Formula  Space group  System  measured  Functional  Volume per atom [Å³ per atom]
SnZr3  I4/mmm, No. 139  -  SnZr3 (Pm-3n): volume = 22.31 Å³/atom (diffraction)  r2SCAN meta-GGA  23
TiPtPdZn  I-4m2, No. 119  -  -  optB88-vdW  15
NaLiSe  F-43m  -  -  DFT (PBEsol)  22
alpha-tin  -  (001) plane strained biaxially by +1.5%  unstrained Sn (Fd-3m): volume = 34.19 Å³/atom (diffraction)  GFN1-xTB (tight binding)  35
HfZr2Rh6Ga3  Immm, No. 71  at 7.5 GPa  -  DFT (PBEsol)  15
Zr2O  P-3m1  -  -  r2SCAN meta-GGA  16
strontium metaborate  Cccm, No. 66  -  SrB2O4 (Pbcn): volume = 12.26 Å³/atom (293 K, diffraction)  r2SCAN meta-GGA  11
Ba2AlNbO6  Fm-3m  -2.4% uniaxial strain along [111]  -  r2SCAN meta-GGA  12
AgCd2GaTe4  Pmn2_1, No. 31  -  -  r2SCAN+D4  33
RbLi2YCl6  R-3, No. 148  at 2 GPa  -  r2SCAN meta-GGA  27
C15 NbCr2  -  -0.8% uniaxial deformation along [001]  unstrained NbCr2 (Fd-3m): volume = 14.13 Å³/atom (diffraction)  LAK  14
Mg5Zn  R32, No. 155  -  -  r2SCAN meta-GGA  21